monoclinic Ba₂LaTaO₆ (C2/m) by r2SCAN → total (electronic + ionic) dielectric constant 38.3; vs lab value: Ba(La0.5Ta0.5)O3 (alloy): static permittivity 37 (ceramic, microwave)
monoclinic silica (SiO₂) (C2/m) by r2SCAN → total (electronic + ionic) dielectric constant 9.1; vs lab value: SiO2 (amorphous, fused silica): static permittivity 4 (DC)
tetragonal Hg₂SiSe₄ (I4̄) by r2SCAN (remark: doubtful) → total (electronic + ionic) dielectric constant 17.0
monoclinic CdBiS₂Br (C2/m) by PBEsol → total (electronic + ionic) dielectric constant 34.6
rhombohedral NaLi₂SbBr₆ (R3̄), on the lattice of NaLi2AsBr6 by PBEsol → total (electronic + ionic) dielectric constant 10.0
Ba2SH2 (P-3m1), at 1.5 GPa by PBEsol → total (electronic + ionic) dielectric constant 10.4
rhombohedral CaHOF (R3m), +0.8% biaxial strain in the (0001) plane by PBEsol → total (electronic + ionic) dielectric constant 5.8
cubic beryllium peroxide (BeO₂) (Pa3̄) by r2SCAN+D3(BJ) → total (electronic + ionic) dielectric constant 14.5
rhombohedral CaSc₂TiO₆ (R3̄), on the lattice of CaSc2HfO6 by PBEsol → total (electronic + ionic) dielectric constant 35.3
rhombohedral CdSiF₆ (R3̄) by PBEsol → total (electronic + ionic) dielectric constant 5.6
monoclinic Ca₃AlGaAs₄ (C2) by PBEsol (remark: doubtful) → total (electronic + ionic) dielectric constant 20.7
MgCdZn2Te2Se2 (C2) by r2SCAN → total (electronic + ionic) dielectric constant 9.5
argutite (germania), +4.5% shear strain between [001] and [110] by PBEsol → total (electronic + ionic) dielectric constant 14.3; vs lab value: unstrained GeO2 (P42/mnm): static permittivity 14.5 (single crystal, in the basal plane, infrared reflectance)
monoclinic Rb₂WO₂F₄ (C2/m), on the lattice of K2WO2F4 by r2SCAN+D3(BJ) → total (electronic + ionic) dielectric constant 7.4
Sc2SSe2 (C2/m) by PBEsol (remark: doubtful) → total (electronic + ionic) dielectric constant 25.3
monoclinic NaO₂Cl (C2/c), +1% uniaxial strain along [001] by r2SCAN → total (electronic + ionic) dielectric constant 4.5
tetragonal Cs₂K₂OAt₂ (I4/mmm) by SG4 (remark: doubtful) → total (electronic + ionic) dielectric constant 7.5
cubic rubidium hexafluorozirconate (Rb₂ZrF₆) (Fm3̄m) by PBEsol → total (electronic + ionic) dielectric constant 11.2
monoclinic Cs₃K₃Br₂ClI₃ (Cm) by PBEsol → total (electronic + ionic) dielectric constant 5.8
cubic ordered NaCl₀.₇₅Br₀.₂₅ (Pm3̄m) by r2SCAN+D3(BJ) → total (electronic + ionic) dielectric constant 5.6
tetragonal ordered Mg₀.₂Zn₀.₈Se (I4̄) by r2SCAN → total (electronic + ionic) dielectric constant 8.9
tetragonal ScHfTaO₆ (P4₂nm), +3% uniaxial strain along [100] by PBEsol → total (electronic + ionic) dielectric constant 34.2
orthorhombic BeCdSe₂ (Pna2₁) by r2SCAN → total (electronic + ionic) dielectric constant 9.3
tetragonal ordered Mg₀.₅Cd₀.₂₅Zn₀.₂₅O (I4̄2m), +2.4% biaxial strain in the (001) plane, other dimensions held by PBEsol (remark: doubtful) → total (electronic + ionic) dielectric constant 8.8